DFT results

GaInPSb (P3m1), +6.75% shear strain between [0001] and [1-100] by r²SCAN (remark: without LO-TO splitting) -> highest Γ-point phonon frequency 329 cm-1
AlB2N3 (Imm2) by GGA-PBEsol (remark: without LO-TO splitting) -> highest Γ-point phonon frequency 942 cm-1
AgYGe (P63mc) by GGA-PBEsol (remark: without LO-TO splitting) -> highest Γ-point phonon frequency 205 cm-1
SiGe2S6 (Fdd2) by r²SCAN (remark: without LO-TO splitting) -> highest Γ-point phonon frequency 545 cm-1
alpha-SnWO4, +1.5% biaxial strain in the (100) plane by GGA-PBEsol (remark: without LO-TO splitting) -> highest Γ-point phonon frequency 950 cm-1; vs lab value: unstrained SnWO4 (Pnna): highest zone-centre phonon 778 cm⁻¹ (powder, micro-Raman spectroscopy)
InPdZr (P63/mmc) by HSE (remark: without LO-TO splitting) -> highest Γ-point phonon frequency 245 cm-1
Hg3CdSTe3 (Amm2), +0.8% biaxial strain in the (001) plane by Stillinger-Weber (force field) (remark: without LO-TO splitting) -> highest Γ-point phonon frequency 333 cm-1
Pb2TiHf3 (Fmm2) by PET-OMat-S (machine-learned potential) (remark: without LO-TO splitting) -> highest Γ-point phonon frequency 234 cm-1
Ni5Sb (Cmmm) by GGA-PBEsol (remark: without LO-TO splitting) -> highest Γ-point phonon frequency 271 cm-1
WLiRbO4 (I-4), -3.6% uniaxial strain along [001], other dimensions held by PET-OMAD-S (machine-learned potential) (remark: without LO-TO splitting) -> highest Γ-point phonon frequency 939 cm-1
Ni2ZrZn (P4/mmm), on the lattice of MgZrNi2 by HSE (remark: without LO-TO splitting) -> highest Γ-point phonon frequency 183 cm-1
InRh3CaGe (P-6m2) by GGA-PBEsol (remark: without LO-TO splitting) -> highest Γ-point phonon frequency 277 cm-1
Hg4ZnSSeTe3 (Cm) by PET-MAD-S 1.6+D3(BJ) (machine-learned potential) (remark: without LO-TO splitting) -> highest Γ-point phonon frequency 243 cm-1
PtPbSeTe (Pmn21) by optB88-vdW (remark: without LO-TO splitting) -> highest Γ-point phonon frequency 207 cm-1
SnHg2Cd2S5 (Imm2) by HSE (remark: without LO-TO splitting) -> highest Γ-point phonon frequency 279 cm-1
InAlBi2 (P-4m2) by PBEsol+D3(BJ)-ATM+SOC (remark: without LO-TO splitting) -> highest Γ-point phonon frequency 287 cm-1